First-principles data

cubic Rb<sub>4</sub>K<sub>4</sub>I<sub>7</sub>Br (P-43m, #215) by a fit to the RPA's screening (on r2SCAN's bands) => inverse range of the screening 1.18 Å⁻¹
monoclinic ordered Mg<sub>0.8</sub>Cd<sub>0.2</sub>O (C2/m, #12) by r2SCAN meta-GGA => volume 10 Å³/atom
tetragonal Re<sub>2</sub>Al<sub>2</sub>Si (I4mm, #107), non-spin-polarized by r2SCAN meta-GGA => computed band gap 0.0 eV
hexagonal KNbS<sub>2</sub> (P6<sub>3</sub>/mmc, #194) by HSE06 hybrid DFT => computed band gap 1.2 eV
trigonal PbBr<sub>2</sub> (P-3m1, #164) by r2SCAN meta-GGA => electronic permittivity by r2SCAN 4.51
cubic AgCu<sub>3</sub>Cl<sub>4</sub> (P-43m, #215) by r2SCAN+rVV10 => net moment 0.0 μB/atom
(100) B20 PtAl surface by RPBE => adsorption energy of H by RPBE -0.09 eV, adsorption energy of CO by RPBE -1.07 eV, adsorption energy of H less that of CO by RPBE 0.98 eV
LaSi2P2N7 (Pmn21) by r2SCAN meta-GGA => energy of formation -1.2 eV/atom
trigonal Li<sub>4</sub>TeI<sub>2</sub> (P-3m1, #164) by DD-RSH-CAM with spin-orbit coupling => computed band gap 4.8 eV
tetragonal Li<sub>2</sub>SnF<sub>6</sub> (P4<sub>2</sub>/mnm, #136) by HSE06 hybrid DFT => computed least direct gap 7.72 eV
TlAlO2 (C2221) by HSE06 hybrid DFT => volume 18 Å³/atom; vs observed: TlAlO2 (R-3m): volume 14.90 Å³/atom (diffraction)
HgZnO2 (R-3m) by DD-r2SCANH with spin-orbit coupling => computed band gap 2.5 eV
MoC-gated HfO<sub>2</sub>/SiO<sub>2</sub> bilayer (2.8 nm/0.7 nm) containing 1 cap-plane Al along with 3 O-plane and 4 contact-plane vacancies by Tsu-Esaki tunnelling with the PBEsol/HSE06 barrier and PBEsol band mass => log10 of the gate leakage -12.1 A/cm²
orthorhombic BaPd (Cmcm, #63) by DFT (PBE) => density 6.49 g/cm³, energy above competing phases 6 meV/atom, cohesive energy 3.36 eV/atom, states at Fermi level 0.17 per eV per atom
cubic CdO (Fm-3m, #225) by HSE06 hybrid DFT => computed band gap 0.9 eV; vs observed: optical gap 2.3 eV (undoped)
YMgIn (P-62m), (11-21) surface by DFT (PBE) => surface energy 1.0 J/m2